DFT results

## Cs$_2$ZrCl$_6$ (cesium zirconium chloride) [P$\bar{3}$m1], +1.5% uniaxial strain along [1-100], other dimensions held
hybrid DFT (HSE06) results
calculated minimum direct band gap: 5.073 eV
strain energy per atom: 0.505 meV/atom
uniaxial tensile stress (negative in compression): 0.318 GPa
measured: Cs2ZrCl6 (Fm-3m): optical gap 4.77 eV (nanostructure, UV-visible absorption onset)

## GaNbO$_4$ (gallium niobate) [Cmcm]
MACE-MPA-0 (machine-learned potential) results
remark: without LO-TO splitting
ω$_{max}$(Γ): 849 cm^-1

## Mg$_2$ZrAu$_4$Ge [P4/mmm]
DFT (LDA) results
density of electronic states g(E) within roughly 0.2 eV on either side of the Fermi level: 0.394 states/eV per atom

## ScZr$_4$ [I4/m]
DFT (PBEsol) results
ΔE$_f$: 0.02 eV per atom

## Zn3AsBr2Cl [Pm]
DFT (r2SCAN) results
density ρ: 4.069 g/cm3
mean distance to the closest neighbouring atom: 2.394 Å
unit-cell edge length a: 6.650 Å
lattice constant b: 4.096 Å
lattice constant c: 6.989 Å
angle between the a and c axes of the conventional cell: 90.85 °

## CsRbSi$_2$H$_4$ [P1]
DFT (r2SCAN) results
mean bond length at the Cs site for 5-fold coordination: 3.110 Å

## SrLaIr [P3m1]
vdW-DF-C09 results
density of electronic states g(E) within roughly 0.2 eV on either side of the Fermi level: 0.405 states/eV per atom

## GaAl$_2$BP$_4$ [Pmm2], at 4.5 GPa
PBEsol+D3(BJ) results
calculated minimum direct band gap: 0.601 eV

## AlPOS3 [P1]
hybrid DFT (HSE06) results
remark: doubtful
electron band mass: 0.87 m0

## MgSc$_2$HfO$_6$ [R$\bar{3}$]
DFT (r2SCAN) results
single-crystal elastic constant C13: 44.58 GPa
single-crystal elastic constant C33: 154.1 GPa
single-crystal elastic constant C44: 47.13 GPa
Poisson's ratio (Hill): 0.250
polycrystalline P-wave velocity: 6.604 km s⁻¹
polycrystalline transverse sound velocity: 3.812 km s⁻¹

## Hf$_2$ZrVN$_4$ [Pmmm], on the lattice of Hf2ZrTiN4
DFT (LDA) results
total magnetic moment per atom: 0.08 μB/atom

## Cs$_2$ZnCl$_3$F$_2$ [Amm2]
DFT (PBEsol) results
atomic volume: 26.2 Å^3/atom

## PbCd2Se2S [Cm]
rev-vdW-DF2 results
remark: doubtful: the cell and its end members may not have kept one structure
mixing enthalpy with respect to Imm2 PbCd$_2$S$_3$ and Imm2 PbCd$_2$Se$_3$: -1.218 meV/atom

## CaPb$_2$Br$_6$ [C2/m]
rVV10 results
ΔE$_f$: -1.57 eV per atom

## GaAl$_3$P$_2$Bi$_2$ [R3m], -0.75% biaxial strain in the (0001) plane
DFT (r2SCAN) results
unit-cell edge length a: 4.147 Å
lattice constant c: 41.31 Å
density ρ: 5.106 g/cm3
mean distance to the closest neighbouring atom: 2.486 Å
minimum first-shell coordination distance d$_{min}$ of Ga: 2.484 Å
longest center-to-vertex distance in the Ga coordination polyhedron: 2.732 Å

## beta-tungsten
AM05 results
atomic volume: 15.9 Å^3/atom
measured: volume 16.42 Å³/atom (diffraction)

## Si$_7$C [I$\bar{4}$2m]
PET-OMat-S (machine-learned potential) results
directionally averaged lattice thermal conductivity κ$_L$ at room temperature: 83.24 W/m-K
κ$_L$ perpendicular to c at room temperature: 88.53 W/m-K
κ$_L$,c(300 K): 72.66 W/m-K
Tr(κ$_L$)/3 at room temperature with zero isotopic mass variance: 87.27 W/m-K

## BeCd$_3$Se$_4$ [P$\bar{4}$3m]
Hartree-Fock+SOC results
atomic volume: 27.5 Å^3/atom

## In$_2$Al$_2$SbAs$_3$ [P$\bar{4}$m2], +1.5% uniaxial strain along [001]
hybrid DFT (HSE06) results
average strain perpendicular to the loading direction: -0.483 %

## VNO [P21/c]
mBJ results
remark: doubtful
electron band mass: 2.75 m0

## Hf$_2$IrSi$_2$ [Immm]
DFT (r2SCAN) results
remark: without LO-TO splitting
ω$_{max}$(Γ): 464 cm^-1

## La$_2$SnSe [R$\bar{3}$m]
DFT (PBEsol) results
remark: doubtful
electrical resistivity at 300 K: 75.6 micro-ohm cm

## CsZnAs [P6$_3$/mmc]
DFT (PBEsol) results
atomic volume: 29.9 Å^3/atom

## ScAgSn [P-6m2], on the lattice of ScAgGa
hybrid DFT (HSE06) results
calculated bandgap energy: 0.00 eV

## KLaSTe [R3m]
MACE-MPA-0 (machine-learned potential) results
atomic volume: 34.4 Å^3/atom

## Sc3Al2N5 [R-3m]
BLYP results
calculated bandgap energy: 0.58 eV

## ordered ZnSe$_{0.5}$S$_{0.5}$ [P$\bar{4}$m2]
RPA@r2SCAN results
mixing enthalpy with respect to F$\bar{4}$3m ZnS and F$\bar{4}$3m ZnSe: 11.46 meV/atom

## CdHg$_5$S$_4$Te$_2$ [P3m1], +3% uniaxial strain along [11-20], other dimensions held
hybrid DFT (HSE06) results
calculated bandgap energy: 0.00 eV

## La5YAl2C2 [I4/mmm]
DFT (PBEsol) results
atomic volume: 26.3 Å^3/atom

## Sr4SnSe5 [R-3m]
MS2 results
calculated minimum direct band gap: 1.754 eV

## Cu$_2$IrHg [P4/mmm], on the lattice of Cu2IrZn
DFT (r2SCAN) results
lowest optical phonon frequency at Γ (imaginary shown as negative): 104.0 cm^-1

## InGa$_5$As$_3$Sb$_3$ [P3m1], +0.8% biaxial strain in the (0001) plane
PET-MAD-S 1.6 (machine-learned potential) results
atomic volume: 27.1 Å^3/atom